DFT results

Cu3Se2 [P-42_1m], Cl_Se defect, doped with 12.5% chlorine / DFT-PBEsol / cell parameter a: 6.269 angstrom / lattice parameter c: 4.311 angstrom / mean dopant–neighbour distance over the 6 closest atoms: 2.561 angstrom / relative change in mean atomic volume: 0.480 %
Sb2InP3 [P-6m2] / DFT-PBEsol / cell parameter a: 4.579 angstrom / lattice parameter c: 8.515 angstrom / density: 4.847 g/cm^3 / average nearest-neighbor distance: 2.643 angstrom / min. internuclear distance: 2.643 angstrom
ordered In0.75Ga0.25P [P-43m], Te_P defect, doped with 25% tellurium / DFT (r2SCAN) / cell parameter a: 6.012 angstrom / mean dopant–neighbour distance over the 4 closest atoms: 2.871 angstrom / relative change in mean atomic volume: 11.89 %
AuInAsCl [Pmn2_1] / DFT-PBE / cell parameter a: 4.260 angstrom / lattice parameter b: 9.115 angstrom / lattice parameter c: 5.059 angstrom / density: 7.137 g/cm^3 / average nearest-neighbor distance: 2.508 angstrom / min. internuclear distance: 2.433 angstrom
InAlPAs [Pmm2], S_P defect, -1.5% equibiaxial strain parallel to (001), a {001} plane of the underlying tetragonal lattice, S doping level 12.5% / DFT-PBE / cell parameter a: 4.044 angstrom / lattice parameter b: 4.072 angstrom / lattice parameter c: 5.977 angstrom / mean dopant–neighbour distance over the 4 closest atoms: 2.565 angstrom / relative change in mean atomic volume: 0.771 %
InGaAsP [Pmm2] / DFT-PBEsol / cell parameter a: 4.064 angstrom / lattice parameter b: 4.073 angstrom / lattice parameter c: 17.36 angstrom
C15 ZrMn2 [Fd-3m] / DFT-PBEsol / cell parameter a: 6.926 angstrom
Mg3CdO4 [P4/mmm], Cl substituting for O (site 2 of 3), under -1% of biaxial strain in the (001) plane, 1 in 16 / DFT-PBEsol / cell parameter a: 4.352 angstrom / lattice parameter c: 4.837 angstrom / mean dopant–neighbour distance over the 6 closest atoms: 2.489 angstrom / relative change in mean atomic volume: 9.146 %
Zr2WTiSe8 [C2/m] / rev-vdW-DF2 / cell parameter a: 12.41 angstrom / lattice parameter b: 7.156 angstrom / lattice parameter c: 6.141 angstrom / density: 6.370 g/cm^3 / average nearest-neighbor distance: 2.591 angstrom / conventional unit cell angle β: 90.04 deg
nickel(II) oxide [R-3m], Cr_Ni defect, 1 of 14 replaced / DFT-PBEsol / cell parameter a: 2.923 angstrom / lattice parameter c: 7.145 angstrom / mean dopant–neighbour distance over the 6 closest atoms: 2.009 angstrom / relative change in mean atomic volume: 0.774 %
IrPtO4 [Cmmm] / DFT-PBE / cell parameter a: 6.432 angstrom / lattice parameter b: 6.467 angstrom / lattice parameter c: 3.207 angstrom / density: 11.23 g/cm^3 / average nearest-neighbor distance: 1.989 angstrom / min. internuclear distance: 1.977 angstrom
Fe2VSe4 [C2/m] / rev-vdW-DF2 / cell parameter a: 12.66 angstrom / lattice parameter b: 3.321 angstrom / lattice parameter c: 6.754 angstrom / density: 6.118 g/cm^3 / average nearest-neighbor distance: 2.457 angstrom / conventional unit cell angle β: 113.8 deg [experimental value: b = 3.52 Å (X-ray diffraction, on the paper's own axes)]
zinc tin phosphide [P-4m2], Te_P defect, 1 of 16 replaced / DFT-PBE / cell parameter a: 4.094 angstrom / lattice parameter c: 5.717 angstrom / mean dopant–neighbour distance over the 4 closest atoms: 2.791 angstrom / relative change in mean atomic volume: 3.253 %
manganese chromite [I4_1md], S_O defect (site 1 of 2), 1 of 16 replaced / DFT-PBEsol / cell parameter a: 5.997 angstrom / lattice parameter c: 8.271 angstrom / mean dopant–neighbour distance over the 4 closest atoms: 2.273 angstrom / relative change in mean atomic volume: 2.798 %
silver(II,III) oxide [P2_1/c] / DFT-PBEsol / cell parameter a: 3.611 angstrom / lattice parameter b: 9.169 angstrom / lattice parameter c: 5.620 angstrom [experimental value: a = 3.579, b = 9.208, c = 5.677 Å (X-ray diffraction, on the paper's own axes)]
magnesium silicon nitride [R-3m], Au_Mg defect, 1 of 7 replaced / DFT (r2SCAN) / cell parameter a: 2.841 angstrom / lattice parameter c: 14.97 angstrom / mean dopant–neighbour distance over the 6 closest atoms: 2.272 angstrom / relative change in mean atomic volume: 4.121 %
HfTiGe2Si2 [F222] / DFT-PBEsol / cell parameter a: 4.989 angstrom / lattice parameter b: 8.522 angstrom / lattice parameter c: 8.847 angstrom / density: 7.555 g/cm^3 / average nearest-neighbor distance: 2.627 angstrom / min. internuclear distance: 2.617 angstrom
GaAl [Aem2] / DFT-PBE / cell parameter a: 4.564 angstrom / lattice parameter b: 4.506 angstrom / lattice parameter c: 7.804 angstrom
Ga5AlN3P3 [P3m1], C_N defect (next to 4 Ga), 1 of 12 replaced / DFT (r2SCAN) / cell parameter a: 3.486 angstrom / lattice parameter c: 17.47 angstrom / mean dopant–neighbour distance over the 4 closest atoms: 2.022 angstrom / relative change in mean atomic volume: -0.296 %
ordered Mo0.5W0.5S2 [P-3m1], Sb_W defect, 1 of 8 replaced / PBE+D3(BJ) / cell parameter a: 3.187 angstrom / lattice parameter c: 24.07 angstrom / mean dopant–neighbour distance over the 6 closest atoms: 2.522 angstrom / relative change in mean atomic volume: 1.740 %
layered α-lithium aluminum oxide / DFT-PBEsol / cell parameter a: 2.803 angstrom / lattice parameter c: 14.19 angstrom / density: 3.401 g/cm^3 / average nearest-neighbor distance: 1.962 angstrom / average distance between Al and its 6 nearest neighbours: 1.915 angstrom [experimental value: a = 2.799, c = 14.18 Å (α), density = 3.41 g/cm³ (α)]
Ni3Al4 [C2/m] / DFT-PBEsol / cell parameter a: 11.24 angstrom / lattice parameter b: 3.843 angstrom / lattice parameter c: 4.769 angstrom / density: 4.809 g/cm^3 / average nearest-neighbor distance: 2.394 angstrom / conventional unit cell angle β: 107.9 deg
Rh3Al [P6_3/mmc], Cd_Al defect, 1 of 6 replaced / DFT (r2SCAN) / cell parameter a: 5.424 angstrom / lattice parameter c: 4.375 angstrom / mean dopant–neighbour distance over the 12 closest atoms: 2.747 angstrom / relative change in mean atomic volume: 1.692 %
HfZr2Ti2N5 [R3m], S_N defect (next to 3 Hf and 3 Ti), doped with 20% sulfur / DFT-PBEsol / cell parameter a: 3.181 angstrom / lattice parameter c: 40.46 angstrom / mean dopant–neighbour distance over the 6 closest atoms: 2.582 angstrom / relative change in mean atomic volume: 10.08 %